Compound	Symmetry	System	lab value	Theory	Remark	Result
Ga2AlP2As	P3m1	-	-	PBE	-	CBM effective mass 0.14 m_0
ordered KCl0.5Br0.5	R-3m, rhombohedral	+2.25% equibiaxial strain in (0001)	-	PBE	without LO-TO splitting	ω_max(Γ) 138 cm^-1
Li2NiTiS4	P2/m, monoclinic	-	-	PET-OMat-S (machine-learned potential)	-	E_form -1.05 eV per atom
Hf3Ta2S6Se4	P3m1	-	-	PBE+D3(BJ)	-	lattice constant a 3.541 Å; c-axis lattice parameter 29.41 Å; ρ 7.306 g/cm³; nearest-neighbor distance averaged over all atoms 2.545 Å; minimum first-shell coordination distance d_min of S 2.496 Å; longest S–X distance (X = first-shell neighbor) 2.515 Å
HfW3C2	P6_3/mmc, hexagonal	-	-	SevenNet-0 (machine-learned potential)	-	E_form 0.01 eV per atom
ZnCdSeTe	Pmm2, orthorhombic	uniaxially strained by +2% along [010], zero transverse strain	-	PBE+D3(BJ)	-	directional harmonic mean hole mass ⟨1/m_h*⟩⁻¹ 0.167 m_0
ordered Ta0.5Nb0.5C	P4/mmm, tetragonal	under 2.5 GPa	-	r2SCAN	-	volumetric strain -0.755 %
Hg2O	Pn-3m	on the lattice of Ag2O	-	r2SCAN	-	average DOS within approximately ±0.2 eV of the Fermi level 0.375 states/eV per atom
CsRbPb2Br6	P4/mmm, tetragonal	-	-	r2SCAN	-	directional harmonic mean hole mass ⟨1/m_h*⟩⁻¹ 0.163 m_0
LuScTi2O7	C2/c, monoclinic	-	-	r2SCAN	-	cell volume per atom 13.7 A^3/atom
YSc3InN5	R3m, rhombohedral	-	-	MACE-MPA-0+D3(BJ) (machine-learned potential)	without LO-TO splitting	ω_max(Γ) 605 cm^-1
Fe6Co5Ni	Pmmm, orthorhombic	-	-	EAM (force field)	-	cell volume per atom 11.4 A^3/atom
InSbTe3	R3m, rhombohedral	+1% [11-20] uniaxial strain	-	PBE+D3(BJ)	-	mean ε_trans -0.360 %
CdZn5O6	P3m1, trigonal	-	-	PBEsol	-	computed energy band gap 0.17 eV
monoclinic LiYO2	P21/c	-2.4% uniaxial strain along [010]	-	PBEsol	-	CBM effective mass 0.48 m_0
RbCuO	I4/mmm, tetragonal	-	volume = 22.04 Å³/atom (diffraction)	PBEsol+U	-	cell volume per atom 21.0 A^3/atom